First-principles data

BiTeCl (space group P63mc), +2% biaxial strain in the (0001) plane
functional: PBE+D3(BJ)
strain normal to the (0001) plane: -2.467 %

LaYO3 (space group P3m1), -1.2% biaxial strain in the (11-20) plane
functional: DFT (r2SCAN)
calculated band gap: 4.46 eV

ordered PbS0.5Se0.5 (space group P-1), P-1 order
functional: PET-OMat-S (machine-learned potential)
shear modulus (Hill average): 24.45 GPa
Young's modulus (Hill average): 62.89 GPa
highest zone-centre vibration of the computed cell: 192.5 cm⁻¹
energy relative to the C2/m order: 1.190 meV/atom

AlInO3 (space group R3c), at 10 GPa
functional: DFT-PBE
lattice constant a: 5.131 Å
lattice constant c: 13.13 Å
density: 6.319 g/cm³
mean distance to the nearest neighbour: 1.922 Å
shortest distance from O to its first shell of neighbours: 1.878 Å
longest distance from O to its first shell of neighbours: 2.306 Å

Ta4WTi2C7 (space group Cm), -2.4% biaxial strain in the (001) plane, other dimensions held
functional: DFT (LDA)
remark: doubtful: the average over energy may be far from the value at the Fermi level itself, and can even change the other way
density of states within about 0.4 eV of the Fermi level: 0.308 states/eV per atom

ScAl2N3 (space group P6_3mc)
functional: hybrid DFT (HSE06)
calculated band gap: 4.54 eV

CaFe2PbO6 (space group P4/mmm)
functional: DFT-PBEsol
remark: doubtful: it includes the strain energy of another functional's geometry
energy of formation: -1.65 eV per atom

LaCrO3 (space group Pnma), spins alternating (001) planes
functional: DFT-PBE
volume: 11.9 Å³ per atom
lab value: LaCrO3 (Pnma): volume = 11.77 Å³/atom (diffraction)

YInSc2Al2N6 (space group C2), -0.8% uniaxial strain along [010]
functional: PET-OMAD-S (machine-learned potential)
energy relative to the unstrained cell: 0.831 meV/atom
uniaxial stress, positive in tension: -2.930 GPa

AlBNP (space group P-6m2), +1% uniaxial strain along [11-20]
functional: DFT (LDA)
remark: doubtful: the gap is so narrow that the bands may be crossed or inverted
calculated band gap: 0.08 eV

IrNiSi4 (space group P4/mmm)
functional: DFT-PBEsol
energy of formation: -0.53 eV per atom

Pb3SeTe2 (space group P-6m2)
functional: MACE-MPA-0 (machine-learned potential)
bulk modulus: 38 GPa

InBPAs (space group P3m1)
functional: DFT-PBEsol
density of states within about 0.2 eV of the Fermi level: 0.083 states/eV per atom

wurtzite GaN, +2.4% uniaxial strain along [1-100], other dimensions held
functional: Stillinger-Weber (force field)
energy relative to the unstrained cell: 7.202 meV/atom
uniaxial stress, positive in tension: 8.354 GPa

SrMgSe2 (space group R-3m), +1.5% biaxial strain in the (0001) plane
functional: GLLB-SC
calculated band gap: 4.25 eV

AgAu4Al (space group P-6m2), on the lattice of AgAu4In
functional: BLYP
density of states within about 0.2 eV of the Fermi level: 0.338 states/eV per atom

Ta2Nb2Mo2C3 (space group C2/m), +3% biaxial strain in the (001) plane
functional: DFT (LDA)
calculated band gap: 0.00 eV

ordered Hf0.2Ti0.8S0.6Se1.4 (space group P3m1), +2.4% biaxial strain in the (0001) plane, other dimensions held
functional: DFT-PBEsol
density of states within about 0.4 eV of the Fermi level: 0.264 states/eV per atom

InCuO (space group Aem2), -2% uniaxial strain along [100]
functional: revPBE
density of states within about 0.4 eV of the Fermi level: 0.188 states/eV per atom
energy relative to the unstrained cell: 0.178 meV/atom
uniaxial stress, positive in tension: -0.184 GPa

ordered PdGe0.5Si0.5 (space group P2_1/m)
functional: DFT-PBEsol
density: 8.543 g/cm³
mean distance to the nearest neighbour: 2.451 Å
lattice constant a: 5.629 Å
lattice constant b: 3.509 Å
lattice constant c: 6.170 Å
β of the conventional cell: 90.00 °

ordered In0.5Ga0.5S (space group P-6m2), at 0.5 GPa
functional: hybrid DFT (HSE06)
calculated band gap: 1.95 eV

RuRhAl (space group I4mm)
functional: DFT-PBE
energy of formation: -0.40 eV per atom

ScGaAl2O6 (space group R32), R32 order with 25% unlike pairs
functional: SevenNet-l3i5 (machine-learned potential)
energy of formation: -2.79 eV per atom

hcp Ag (space group P63/mmc)
functional: vdW-DF-cx
volume: 17.1 Å³ per atom
lab value: volume = 17.81 Å³/atom (diffraction)